Cs2NaAsBr6 (space group Fm-3m), neutral Br vacancy, 30-atom cell | B3LYP (remark: doubtful) | theoretical largest energy gap near the Fermi level: 1.944 eV
Ba2SrCaTe4 (space group P2/m), Br substituting for Te (next to 3 Ba, 2 Ca and 1 Sr), 1 in 16 | PBEsol | theoretical largest energy gap near the Fermi level: 1.421 eV | theoretical energy gap between occupied and unoccupied states: 0.000 eV
stannite Cu2HgSe4Sn (space group I-42m) | HSE06 | theoretical largest energy gap near the Fermi level: 0.293 eV | theoretical energy gap between occupied and unoccupied states: 0.293 eV [expt.: band gap = 0.17 eV (tetragonal)]
Cu3Se2TaTe2 (space group Cmm2), Zn_Cu (site 2 of 2), 1-in-12 replacement | PBEsol | theoretical largest energy gap near the Fermi level: 1.051 eV | theoretical energy gap between occupied and unoccupied states: 0.000 eV
hexagonal GaO3Y (space group P63cm) | HSE06 | theoretical largest energy gap near the Fermi level: 4.773 eV | theoretical energy gap between occupied and unoccupied states: 4.773 eV
Be3O4Zn (space group I-42m), Al_Zn, 1-in-4 replacement | HSE06 | theoretical largest energy gap near the Fermi level: 6.023 eV | theoretical energy gap between occupied and unoccupied states: 0.000 eV
AsMgPSn (space group I212121), Te_As, 1-in-8 replacement | LDA | theoretical largest energy gap near the Fermi level: 0.664 eV | theoretical energy gap between occupied and unoccupied states: 0.000 eV
AlIn2P3 (space group C2221), Hg_In (site 1 of 2), 1-in-8 replacement | PBEsol | theoretical largest energy gap near the Fermi level: 1.230 eV | theoretical energy gap between occupied and unoccupied states: 0.000 eV
MgO3Zn2 (space group P-3m1), Ag_Zn (site 2 of 2), 1-in-16 replacement | HSE06 | theoretical largest energy gap near the Fermi level: 1.450 eV | theoretical energy gap between occupied and unoccupied states: 0.000 eV | total spin magnetic moment of the cell: 1 μ_B | maximum site-projected spin moment: 0.353 μ_B [expt.: MgO3Zn2 (alloy, P63mc): band gap = 3.99 eV (film, optical transmission)]
Mo4S5Te3 (space group Pm), Te_S^0 (site 5 of 5), cell size N_atoms = 24 | r2SCAN50 (remark: doubtful: the cells may be in different spin or electronic states, so their differences needn't come from the stated change) | theoretical largest energy gap near the Fermi level: 2.937 eV | theoretical energy gap between occupied and unoccupied states: 2.937 eV
Bi2Se3 (space group P-1), neutral Bi vacancy (site 2 of 2), 30-atom cell | r2SCAN | theoretical largest energy gap near the Fermi level: 1.324 eV | theoretical energy gap between occupied and unoccupied states: 0.000 eV [expt.: undoped Bi2Se3 (tetradymite, R-3m): band gap = 0.27 eV (298 K)]
GeSb2Te4 (space group R3m), Lu substituting for Sb (site 1 of 2), 1 in 8 | B1WC | theoretical largest energy gap near the Fermi level: 0.682 eV | theoretical energy gap between occupied and unoccupied states: 0.682 eV
CdCu2Se3SnTe (space group Cm), Ni_Cu, 12.5% Ni-doped | CAM-B3LYP | theoretical largest energy gap near the Fermi level: 2.899 eV | theoretical energy gap between occupied and unoccupied states: 2.899 eV | total spin magnetic moment of the cell: 1 μ_B | maximum site-projected spin moment: 0.928 μ_B
Cd2HgS4Zn (space group P1), v_S^0 (next to 1 Cd, 2 Hg and 1 Zn), cell size N_atoms = 32 | HSE06 | theoretical largest energy gap near the Fermi level: 2.297 eV | theoretical energy gap between occupied and unoccupied states: 2.297 eV
3R β-CCuNS, Ge_Cu, 1-in-16 replacement | HSE06 | theoretical largest energy gap near the Fermi level: 1.986 eV | theoretical energy gap between occupied and unoccupied states: 0.000 eV | total spin magnetic moment of the cell: 1 μ_B | maximum site-projected spin moment: 0.131 μ_B [expt.: undoped CCuNS (beta, hexagonal (rhombohedral), R3m): band gap = 3.6 eV (powder, UV-visible absorption)]
4H-SZn (space group P63mc), As_Zn (site 2 of 2), 1-in-16 replacement | r2SCAN+rVV10 | theoretical largest energy gap near the Fermi level: 1.141 eV | theoretical energy gap between occupied and unoccupied states: 0.000 eV [expt.: undoped SZn (4H, P63mc): band gap = 3.85 eV]